DFT (LDA) run on Ag2ClBr (space group R-3m) finished: computed E_g = 0.48 eV
DFT-PBE run on cubic perovskite SrCoO3 (space group Pm-3m), spins alternating (111) planes finished: computed E_g = 0.00 eV
hybrid DFT (HSE06) run on GeSi3 (space group R3m) finished: computed E_g = 1.14 eV
DFT (r2SCAN) run on half-Heusler NbFeSb, strained +2.25% in shear between [001] and [110] finished: computed E_g = 0.72 eV; vs experiment: unstrained NbFeSb (F-43m): band gap = 0.51 eV (at an unstated temperature, from high-temperature transport measurements)
hybrid DFT (HSE06) run on SiWO5 (space group Amm2) finished: computed E_g = 0.00 eV
GLLB-SC run on WMo3Se3Te5 (space group P3m1) finished: computed E_g = 0.72 eV
DFT (r2SCAN) run on TiGe (space group F-43m) finished: computed E_g = 0.42 eV
DFT-PBEsol run on TaNbMoP3 (space group Amm2) finished: computed E_g = 0.00 eV